[DFT-r2SCAN] CdZn4S5 (space group I-4m2): theoretical smallest direct gap = 2.198 eV [experimental value: CdZn4S5 (alloy, F-43m): band gap = 3.25 eV (film, 190 nm, optical absorption)]
[DFT-PBEsol] SiGe (space group P3m1), -1.5% biaxial strain in the (11-20) plane (remark: doubtful: the gap is so narrow that the bands may be crossed or inverted): theoretical smallest direct gap = 0.614 eV
[GW (G0W0 from PBE)] 1T-hafnium disulphide: theoretical smallest direct gap = 2.883 eV
[HSE06@PBE] GaAlSb2 (space group P3m1): theoretical smallest direct gap = 0.852 eV
[DFT-PBEsol] hafnium(IV) nitride (space group I-43d): theoretical smallest direct gap = 1.851 eV [experimental value: Hf3N4 (cubic Th3P4 type, I-43d): band gap = 1.8 eV (nearly direct; spectroscopy combined with theory, soft X-ray spectroscopy)]
[DFT (LDA)] Zn6SnO8 (space group Fm-3m): theoretical smallest direct gap = 1.222 eV
[DFT (LDA)] Sr2OI2 (space group Cmmm): theoretical smallest direct gap = 2.446 eV
[HSE06@PBE] sodium hydride (space group Fm-3m), +2.4% uniaxial strain along [001], other dimensions held: theoretical smallest direct gap = 5.744 eV